Calculated properties

- hexagonal Na3P (P63/mmc), (0001) surface, 13.2 Å film: HSE06@PBE (remark: doubtful: the k-mesh, or the interpolation on it, may be too coarse) calculated minimum direct band gap 1.099 eV
- YNbN2S (P-6m2): HSE06@PBE calculated minimum direct band gap 1.440 eV
- Pb3SSeTe (I4mm, #107): PBE calculated minimum direct band gap 0.399 eV
- wurtzite ZnO (P63mc), (10-10) surface, 8.4 Å film: HSE06@PBE calculated minimum direct band gap 2.668 eV; vs lab value: bulk ZnO (P63mc): band gap = 3.28 eV (powder, 300 K, photoluminescence)
- Ga5AlAs6 (010) surface (Cm, #8), 18.3 Å film: HSE06@PBE calculated minimum direct band gap 1.424 eV
- SnSiO4, (010) film, about 10 Å thick ({110} on the underlying tetragonal axes): WC calculated minimum direct band gap 1.096 eV
- zinc-blende GaP (F-43m), (110) surface, 5.8 Å film: r2SCAN calculated minimum direct band gap 1.078 eV; vs lab value: bulk GaP (zincblende, F-43m): smallest direct gap = 2.8 eV (0 K)
- GeSi5 (100) surface (Imm2, #44), 7.8 Å film, hydrogen-capped: HSE06 calculated minimum direct band gap 1.923 eV
- LaYO3 (11-20) surface (P3m1, #156), 3.8 Å film: HSE06@PBE calculated minimum direct band gap 4.579 eV
- ordered Mg0.8Cd0.2Se (11-20) surface (R3m, #160), 4.3 Å film: PBE calculated minimum direct band gap 2.761 eV
- W2SSe3 (C2/m): HSE06@PBE calculated minimum direct band gap 1.748 eV
- PbSe, (001) film, about 9 Å thick: revPBE calculated minimum direct band gap 0.878 eV
- InSb3Se2Te4 (Pm, #6), sheet, 1 layer: r2SCAN+D4 calculated minimum direct band gap 0.826 eV
- SrPbPI (R3m, #160): HSE03 calculated minimum direct band gap 1.946 eV
- GaPSe4 (100) surface (I-4, #82), 9.0 Å film: PBE calculated minimum direct band gap 1.403 eV
- Ga4AlP5 (R3m), (11-20) surface, 5.7 Å film: LDA calculated minimum direct band gap 0.450 eV